monoclinic NaLuP2S6 in No. 5 was studied in G0W0 from r2SCAN, where its computed QP gap at the G0W0 level equals 4.31 eV.

Within G0W0 from r2SCAN, orthorhombic LiGaTe2 in No. 33 (against: water) is found to have a computed QP gap at the G0W0 level of 2.89 eV. Experimentally, LiGaTe2 (chalcopyrite, I-42d) has a band gap of 2.41 eV (single crystal, 298 K).

BaSiTeO6 in P312 was studied in G0W0 from r2SCAN, where its computed QP gap at the G0W0 level equals 6.42 eV.

monoclinic Cs2RbAl2AsSe3 in No. 11 was studied in G0W0 from r2SCAN, where its computed QP gap at the G0W0 level equals 3.19 eV.

cubic Ba2BiScO6 in No. 225 (against: water) was studied in G0W0 from r2SCAN, where its computed QP gap at the G0W0 level equals 3.90 eV.

Y2MgGeO6 in R3 was studied in G0W0 from r2SCAN, where its computed QP gap at the G0W0 level equals 7.33 eV.

KAl2O2N in Amm2 was studied in G0W0 from r2SCAN, where its computed QP gap at the G0W0 level equals 6.30 eV.

Ga3AlO6 in Pna21 was studied in G0W0 from r2SCAN, where its computed QP gap at the G0W0 level equals 5.72 eV. When Al0.5Ga1.5O3 (alloy, monoclinic beta, C2/m) is measured, the band gap is 5.15 eV (film, XPS energy loss onset).

Within G0W0 from r2SCAN, monoclinic Hg2(HF)(OH)2F2 in No. 4 is found to have a computed QP gap at the G0W0 level of 4.80 eV.

trigonal Y2O2(CN2) in No. 164 was studied in G0W0 from r2SCAN, where its computed QP gap at the G0W0 level equals 5.97 eV.

HgZn3S4 in Pmn21 was studied in G0W0 from r2SCAN, where its computed QP gap at the G0W0 level equals 2.70 eV.

Within G0W0 from r2SCAN, GaSnS3Cl in R-3 is found to have a computed QP gap at the G0W0 level of 3.03 eV.

triclinic SnMoO4F2 in No. 2 was studied in G0W0 from r2SCAN, where its computed QP gap at the G0W0 level equals 4.98 eV.

Na6Ca(SO4)4 in P-1 was studied in G0W0 from r2SCAN, where its computed QP gap at the G0W0 level equals 9.33 eV.

Na2MgTi(PO4)2(SO4) in Cc was studied in G0W0 from r2SCAN, where its computed QP gap at the G0W0 level equals 5.15 eV.

rhombohedral MgHf2N3F in No. 166 was studied in G0W0 from r2SCAN, where its computed QP gap at the G0W0 level equals 2.40 eV.

tetragonal BiOCl was studied in G0W0 from r2SCAN, where its computed QP gap at the G0W0 level equals 4.03 eV. When it is measured, the band gap is 3.2 eV (approximate value).

Within G0W0 from r2SCAN, triclinic GaAlAs2O8 in No. 2 is found to have a computed QP gap at the G0W0 level of 5.08 eV.

orthorhombic AgHg2BS4 in No. 31 was studied in G0W0 from r2SCAN, where its computed QP gap at the G0W0 level equals 1.70 eV.

Within G0W0 from r2SCAN, orthorhombic MgCO3 in No. 62 (atoms: as cut) is found to have a computed QP gap at the G0W0 level of 8.61 eV.

monoclinic CsNaAl2Te2S2 in No. 15 (against: water) was studied in G0W0 from r2SCAN, where its computed QP gap at the G0W0 level equals 3.82 eV.

triclinic Zr2VW2ReO16 in No. 2 was studied in G0W0 from r2SCAN, where its computed QP gap at the G0W0 level equals 4.17 eV.

cubic CsY3F10 in No. 225 was studied in G0W0 from r2SCAN, where its computed QP gap at the G0W0 level equals 11.40 eV.

antifluorite Rb2Te in Fm-3m was studied in G0W0 from r2SCAN, where its computed QP gap at the G0W0 level equals 3.71 eV. Measurements on Rb2Te (phase not stated) find a band gap of 3.3 eV.